Calculated properties

## V2STe2 (P-6m2, No. 187), spin-restricted
GGA-PBEsol results
volume: 21.1 Å³ per atom

## CaSrPI (Pmm2, No. 25), P = 4.5 GPa
GGA-PBEsol results
volume: 35.6 Å³ per atom

## ZrOS (P-4m2, No. 115), P = 5 GPa
MACE-MPA-0 (machine-learned potential) results
volume: 17.6 Å³ per atom
experimental value: ZrOS (P213) at ambient pressure: volume = 15.40 Å³/atom (diffraction)

## MgI2O6 (P3, No. 143), (0001) in-plane biaxial strain of +0.8%
PBE+D3(BJ) results
volume: 14.2 Å³ per atom

## rock-salt KI, P = 1.5 GPa
PET-OMat-S (machine-learned potential) results
volume: 41.5 Å³ per atom
experimental value: KI (Fm-3m) at ambient pressure: volume = 44.09 Å³/atom (diffraction)

## AlTa3C2 MAX phase, (10-10) in-plane biaxial strain of -0.75%
GGA-PBEsol results
volume: 12.9 Å³ per atom
experimental value: unstrained AlTa3C2 (P63/mmc): volume = 13.18 Å³/atom (293 K, diffraction)

## Mn7TlO12 (Im-3, No. 204)
PBE+U results
volume: 10.8 Å³ per atom

## Bi2CaO4 (Cmcm, No. 63)
CHGNet 0.3.0 (machine-learned potential) results
volume: 15.9 Å³ per atom

## Ga3AsSb2 (I-4m2, No. 119), +2.4% uniaxial strain parallel to [001]
MACE-MPA-0+D3(BJ) (machine-learned potential) results
volume: 26.8 Å³ per atom

## ordered Ti0.5Hf0.5C (R3m, No. 160)
rev-vdW-DF2 results
volume: 14.5 Å³ per atom

## Ti3Ni3Al2 (Pm)
PET-OMat-S (machine-learned potential) results
volume: 13.8 Å³ per atom

## cubic Rb3Bi (Fm-3m)
GGA-PBEsol results
volume: 44.3 Å³ per atom

## ordered Ge0.25Si0.75 (P2/m, No. 10)
GGA-PBE results
volume: 21.3 Å³ per atom

## rock-salt NaCl (Fm-3m, No. 225), P = 1 GPa
GGA-PBE results
volume: 22.0 Å³ per atom
experimental value: NaCl (Fm-3m) at ambient pressure: volume = 22.19 Å³/atom (diffraction)

## TiSi2O6 (C2, No. 5)
GGA-PBE results
volume: 15.4 Å³ per atom

## Zn2CdS3 (P3m1, No. 156), -1.2% uniaxial strain parallel to [1-100]
TPSS results
volume: 21.6 Å³ per atom

## ordered Zn0.5Hg0.5Te (R3m, No. 160), (0001) in-plane biaxial strain of -2%
Stillinger-Weber (force field) results
volume: 30.2 Å³ per atom

## α-Ca, P = 2 GPa
MEAM (force field) results
volume: 39.8 Å³ per atom
experimental value: Ca (Fm-3m) at ambient pressure: volume = 43.34 Å³/atom (diffraction)

## MgCl2 (P-4m2, No. 115)
r2SCAN+D4 results
volume: 26.2 Å³ per atom
experimental value: MgCl2 (P-3m1): volume = 22.68 Å³/atom (diffraction)

## CoCu2Al (P4mm)
PET-OMat-S (machine-learned potential) results
volume: 11.9 Å³ per atom

## GaB3N2As2 (P3m1, No. 156)
r2SCAN+rVV10 results
volume: 13.4 Å³ per atom

## Ga2Cu9Au (P3m1, No. 156)
SevenNet-l3i5 (machine-learned potential) results
volume: 13.2 Å³ per atom

## ordered Hf0.5Zr0.5NbO4 (P-4m2, No. 115), (001) in-plane biaxial strain of +1%
PET-MAD-S 1.6 (machine-learned potential) results
volume: 11.0 Å³ per atom

## NbNaSe2 (P63/mmc, No. 194)
r²SCAN results
volume: 20.4 Å³ per atom
experimental value: volume = 20.10 Å³/atom (diffraction)